We ran GFN1-xTB (tight binding) on Ga5AlN6 [Cm] (remark: without LO-TO splitting) and found that its maximum zone-center phonon frequency (no LO-TO splitting) is 514 cm⁻¹.

We ran LDA on LaY [P-6m2, no. 187] (at 8 GPa) (remark: without LO-TO splitting) and found that its maximum zone-center phonon frequency (no LO-TO splitting) is 140 cm⁻¹.

We ran PET-MAD-S 1.6 (machine-learned potential) on HfTiN2 [Pmmn] (-3% biaxial strain in the (001) plane) (remark: without LO-TO splitting) and found that its maximum zone-center phonon frequency (no LO-TO splitting) is 619 cm⁻¹.

When Lu2GaAlO6 [Cm, no. 8] is calculated with SevenNet-0 (machine-learned potential) (remark: without LO-TO splitting), the maximum zone-center phonon frequency (no LO-TO splitting) is 761 cm⁻¹.

We ran MACE-MPA-0 (machine-learned potential) on Ba4SnZr5O15 [Cmmm] (remark: without LO-TO splitting) and found that its maximum zone-center phonon frequency (no LO-TO splitting) is 750 cm⁻¹.

We ran PW91 on cubic gallium mononitride (under biaxial strain of +1.2% in the (110) plane) (remark: without LO-TO splitting) and found that its maximum zone-center phonon frequency (no LO-TO splitting) is 548 cm⁻¹. As measured, unstrained GaN (F-43m) has a highest zone-centre phonon of 552 cm⁻¹.

We ran MACE-MPA-0 (machine-learned potential) on CuBiTe2 [Pnma, no. 62] (remark: without LO-TO splitting) and found that its maximum zone-center phonon frequency (no LO-TO splitting) is 153 cm⁻¹.

When rhombohedral barium metatitanate is calculated with CHGNet 0.3.0+D3(BJ) (machine-learned potential) (remark: without LO-TO splitting), the maximum zone-center phonon frequency (no LO-TO splitting) is 536 cm⁻¹. Measurements on it find a highest zone-centre phonon of 522 cm⁻¹ (single crystal, Raman scattering).